## Sn6S5Se in Amm2, -2% biaxial strain parallel to (001)
LDA results
E(ε) − E(0): 8.742 meV atom⁻¹
direction-averaged in-plane stress σip (positive for tension): -3.054 GPa

## Al2In4N3Sb3 in Cm
PET-OMat-S (machine-learned potential) results
heat of formation: -0.18 eV atom⁻¹

## chalcopyrite CuAlSe2 in I-42d
B3LYP results
computed bandgap energy: 2.44 eV
experiment: band gap 2.7 eV (chalcopyrite, direct)

## LaCsS2 in R-3m
PBE results
computed bandgap energy: 2.51 eV

## Ni6Si2Ge in P-6, P = 10 GPa
LDA results
N(E) within ~0.2 eV of EF: 0.344 states/eV per atom

## cubic TiBaO3 in Pm-3m
WC results
computed smallest direct gap: 1.953 eV
experiment: band gap 3.41 eV (thermal gap from high-temperature equilibrium conductivity (above 600 C), conductivity minimum vs PO2)

## fcc Ir in Fm-3m
PW91 results
N(E) within ~0.2 eV of EF: 0.950 states/eV per atom
average vF: 7.711 10⁵ m/s

## Ga2InN3 in Cm, -3% biaxial strain parallel to (001)
PBEsol results
E(ε) − E(0): 22.31 meV atom⁻¹
direction-averaged in-plane stress σip (positive for tension): -9.307 GPa

## Sr2Fe2O5 in Cc
PBE+U results
length of lattice vector a: 16.64 Å
unit-cell parameter b: 5.761 Å
cell parameter along the c axis: 5.592 Å
∠(a, c) of the conventional cell: 109.6 °

## Ga2MnS4, 2D sheet
PBE results
length of lattice vector a: 3.732 Å
average nearest-neighbor distance ⟨dNN⟩: 2.349 Å
out-of-plane distance between the outermost atoms: 9.200 Å
d_min(Mn–first shell): 2.316 Å
d_max from Mn to its first coordination shell: 2.425 Å

## NbW2RuO8 in Cmmm, ε = +4.5% along [001], all other strain components zero
LAK results
remark: doubtful
N(E) within ~0.4 eV of EF: 0.342 states/eV per atom

## NiPtGeSi in P2_1, +3% biaxial strain parallel to (100)
PBEsol results
V/N: 14.1 Å3/atom

## Ga2PSb in R3m
revTPSS results
N(E) within ~0.2 eV of EF: 0.031 states/eV per atom

## paraelectric TaLiO3, -1.5% strain applied along the [1-100] axis
PBEsol results
wavenumber of the lowest-lying optical phonon at the Brillouin zone centre (negative if imaginary): -170.9 cm-1

## ordered GaSe0.5S0.5, 2D sheet
PBEsol results
remark: doubtful
E_vac − E_CBM: 3.69 eV

## Cu2ScAlO4 in C2/m, +1% uniaxial strain along [010]
PBEsol results
remark: doubtful
hole effective mass (harmonic mean over directions): 5.006 mₑ

## PdSrO2 in P4/mmm, +1% biaxial strain parallel to (100)
PBEsol results
cell parameter along the c axis: 3.424 Å
mass density: 6.680 g/cc
average nearest-neighbor distance ⟨dNN⟩: 2.175 Å
d_min(O–first shell): 2.009 Å
d_max from O to its first coordination shell: 2.042 Å
lattice strain Δd/d0 of the (100) planes: -0.630 %

## SiO2 in Pnma
PBEsol results
heat of formation: -2.75 eV atom⁻¹
experiment: SiO2 (alpha quartz, P3121): formation enthalpy -910.94 kJ/mol

## Al3Cu in Cmmm
MACE-MPA-0 (machine-learned potential) results
V/N: 15.0 Å3/atom

## TiSSe, 2D sheet, strained +1% along both in-plane axes
PBEsol results
average nearest-neighbor distance ⟨dNN⟩: 2.449 Å
out-of-plane distance between the outermost atoms: 2.946 Å
d_min(S–first shell): 2.393 Å
d_max from S to its first coordination shell: 2.393 Å

## ZnSn3O4 in Pm-3m
SevenNet-l3i5 (machine-learned potential) results
remark: without LO-TO splitting
highest-frequency Γ mode without LO–TO splitting: 148 cm-1

## In3Ga2AlAs6 in C2
r²SCAN+D3(BJ) results
computed smallest direct gap: 0.698 eV

## ordered AlP0.5Sb0.5 in R3m, -2% strain applied along the [0001] axis
GLLB-SC results
hole effective mass (harmonic mean over directions): 0.258 mₑ

## Zn4MgS4Se in R3m, +4.5% strain applied along the [0001] axis
PBE results
length of lattice vector a: 3.876 Å
cell parameter along the c axis: 50.56 Å
mass density: 3.734 g/cc
average nearest-neighbor distance ⟨dNN⟩: 2.417 Å
d_min(Mg–first shell): 2.518 Å
d_max from Mg to its first coordination shell: 2.544 Å

## VO2 in I4/m, non-spin-polarized
PBE results
V/N: 12.0 Å3/atom
experiment: VO2 (P21/c): volume 9.79 Å³/atom (diffraction)

## Li4SiGeO6 in Cm, ε = +2.4% along [001], all other strain components zero
PBEsol results
computed bandgap energy: 4.08 eV

## Sc2Sn2SeTe4 in Cm
PET-MAD-S 1.6 (machine-learned potential) results
V/N: 30.9 Å3/atom

## tetragonal perovskite RuSrO3 in I4/mcm
PBE results
N(E) within ~0.2 eV of EF: 0.436 states/eV per atom
spin polarization ratio near the Fermi energy: -36.42 %
highest spin moment of any atom: 1.029 μB
experiment: RuSrO3 (Pnma): ordered moment 1.4 μB (for Ru, at a low temperature, by neutron diffraction, on a powder)

## TiO2 in P3221, +0.8% uniaxial strain along [1-100]
GFN1-xTB (tight binding) results
electron effective mass m*: 2.00 mₑ
experiment: unstrained TiO2 (anatase, I41/amd): electron mass 1 m_e (smallest effective mass, slightly oxygen-deficient)

## wurtzite CdS in P6_3mc, -2.4% (0001) biaxial strain, out-of-plane dimension fixed
PET-MAD-S 1.6+D3(BJ) (machine-learned potential) results
E(ε) − E(0): 13.12 meV atom⁻¹
direction-averaged in-plane stress σip (positive for tension): -3.659 GPa

## Cs2AgCoF6 in Fm-3m
LDA results
magnetization M: 0.29 μ_B/atom

## ordered Sc0.5Al0.5N in Cm, using the GaAlN2 cell parameters
PBE results
remark: doubtful
electron effective mass m*: 1.59 mₑ